DFT results

MgV2O5 (Cmcm) by B3PW91 => magnetic moment per atom 0.2 Bohr magnetons per atom
Zr2CoPtCu2Al2 (P-4m2, no. 115) by PBEsol+SOC => density of electronic states g(E) within roughly 0.2 eV on either side of the Fermi level 0.666 states/eV per atom
ScGe2BiTe5 (P3m1, no. 156), -2% (0001) biaxial strain by HSE06 => calculated Eg^dir 0.991 eV
Ca2OF2 (P-3m1, no. 164) by LDA => formation energy per atom -3.8 eV atom⁻¹
Al4B2N4AsP (Cm, no. 8) by r2SCAN => effective mass of electrons 0.32 m_0
Hf3Ru2Ni (P4/mmm) by PBEsol => calculated Eg 0.0 eV
Hf5Ga2Si3 (R-3m, no. 166) by PBEsol => volume per atom 19 Å3/atom
Au2GeO3 (Cc) by HSE06 => calculated Eg 1.6 eV
Sn3Ge4SeTe6 (C2/m) by PBEsol => volume per atom 27 Å3/atom
r-TiAl2 by r2SCAN => volume per atom 16 Å3/atom [measured: TiAl2 (Cmmm): volume = 16.09 Å³/atom (diffraction)]
GaAs5 (Cc, no. 9), at 8 GPa by LDA+SOC => calculated Eg 0.0 eV
Ag2CdSnSSe3 (Amm2) by r2SCAN => density of electronic states g(E) within roughly 0.4 eV on either side of the Fermi level 0.272 states/eV per atom
LaAu2GeSb (P4/nmm) by r2SCAN => volume per atom 23 Å3/atom
Rb2TlScCl6 (P4/mmm, no. 123) by rSCAN (remark: doubtful: it includes the strain energy of another functional's geometry) => formation energy per atom -1.9 eV atom⁻¹
Sr2In6Cd (P-3m1) by OFR2 (remark: doubtful: it includes the strain energy of another functional's geometry) => formation energy per atom -0.4 eV atom⁻¹
nickeline (nickel arsenide), -1.5% (10-10) biaxial strain by WC => density of electronic states g(E) within roughly 0.2 eV on either side of the Fermi level 0.586 states/eV per atom, Fermi velocity averaged over the Fermi surface 5.303 10⁵ m/s, energy difference ΔE with respect to the unstrained lattice 3.690 meV per atom, mean in-plane stress (negative in compression) -2.838 GPa